Cr3Fe5 in Cmmm, #65 (+2% isotropic strain within the (001) plane) was studied in DFT-PBEsol (remark: doubtful), where its net magnetization equals 0.41 μB per atom.
Experimentally, Ba2ScTaO6 (Fm-3m) has a band gap of 4.66 eV (powder, diffuse reflectance). Ba2ScTaO6 in P4/mmm, #123 was studied in hybrid DFT (HSE06), where its computed band gap Eg equals 2.37 eV.
Pb2Si7C in R3m, #160 was studied in hybrid DFT (HSE06), where its DOS within ~0.2 eV of EF equals 0.124 states/eV per atom.
LaB6 in Pm-3m, #221 was studied in rVV10, where its DOS within ~0.4 eV of EF equals 0.147 states/eV per atom.
Sr2LuFeO6 in Fm-3m, #225 was studied in MACE-MPA-0 (machine-learned potential) (remark: not the ground state), where its B0 equals 121 GPa.
Within DFT-PBEsol, AlB2 in P6/mmm, #191 (+2.4% [11-20]/[1-100] shear strain) is found to have a DOS within ~0.2 eV of EF of 0.124 states/eV per atom, an E_strain of 3.743 meV/atom and a shear stress τ of 5.793 GPa.
Within LDA (VWN), Mn2FePtPd2 in P4mm (+3% uniaxial strain along [110]) (remark: not the ground state) is found to have a DOS within ~0.2 eV of EF of 0.727 states/eV per atom, a spin polarisation in the vicinity of the Fermi level of -60.87 % and a max. atomic spin moment ms of 3.901 μ_B.
Cu2MoSe4 in I-42m, #121 (+3.6% [100]/[001] shear strain) was studied in hybrid DFT (HSE06), where its computed band gap Eg equals 1.54 eV.
Within rev-vdW-DF2, Mo3SSe5 in Cm, #8 (-0.75% isotropic strain within the (001) plane) is found to have a computed band gap Eg of 0.77 eV.
Within DFT (r2SCAN), VCoSi in P-62m, #189 (with the lattice vectors of MnCoSi) is found to have a net magnetization of 0.36 μB per atom.
Within DFT (r2SCAN), SrNi3O4 in Pm-3n, #223 (with the lattice vectors of CaNi3O4) is found to have an average nearest-neighbor distance of 1.966 Å and an average distance from the Sr site to its 8 nearest neighbors of 2.342 Å.
Pt4B in R-3m, #166 was studied in DFT (r2SCAN), where its V/N equals 14.2 A^3/atom.
Within DFT-PBEsol, OsPd8 in I4/mmm, #139 is found to have a lowest optical phonon frequency at Γ (imaginary shown as negative) of 113.9 cm⁻¹.
Pd4NiCuSn2 in Pmmm was studied in DFT (r2SCAN), where its ΔEf equals -0.34 eV atom⁻¹.
PbNiC2O6 in R-3m, #166 was studied in DFT (r2SCAN), where its net magnetization equals 0.20 μB per atom.
Bi2YS4Cl in C2/m, #12 (with the lattice vectors of Bi2InS4Cl) was studied in DFT (r2SCAN), where its electron band mass equals 0.30 m_e.
YHfNO2 in I2_12_12_1, #24 (at p = 10 GPa) was studied in DFT-PBEsol, where its computed min. direct gap equals 2.906 eV.
Within HSE06+D3, C28H26Sn2 in P-1 is found to have a computed min. direct gap of 1.555 eV.
In the lab, HgSe (F-43m) shows a volume of 28.07 Å³/atom (diffraction). Within DFT (LDA), HgSe in I4/mmm is found to have a V/N of 22.4 A^3/atom.
Ga3AlP2As2 in Fmm2, #42 (+1.5% isotropic strain within the (100) plane) was studied in MS2, where its E_strain equals 5.262 meV/atom and its mean in-plane stress σ∥ (positive = tensile) equals 2.560 GPa.
BaHfSb2O8 in C2/m, #12 was studied in HSE06+BSE, where its binding energy of the lowest zero-momentum exciton equals 1.320 eV, its lowest bright exciton energy equals 3.086 eV and its n at 589 nm including e–h interaction equals 1.919.
Ti2Bi in I4/mmm, #139 (at p = 6 GPa) was studied in PET-OMat-S (machine-learned potential), where its V/N equals 19.4 A^3/atom.
Within DFT-PBEsol, ZrTiGe2O8 in I-4, #82 (+1.2% isotropic strain within the (001) plane) is found to have a computed band gap Eg of 2.56 eV.
Measurements on Nb3Au (Pm-3n) find a band gap of 0 eV (A15, a metal, no gap). Within hybrid DFT (HSE06), A15 Nb3Au is found to have a computed band gap Eg of 0.00 eV.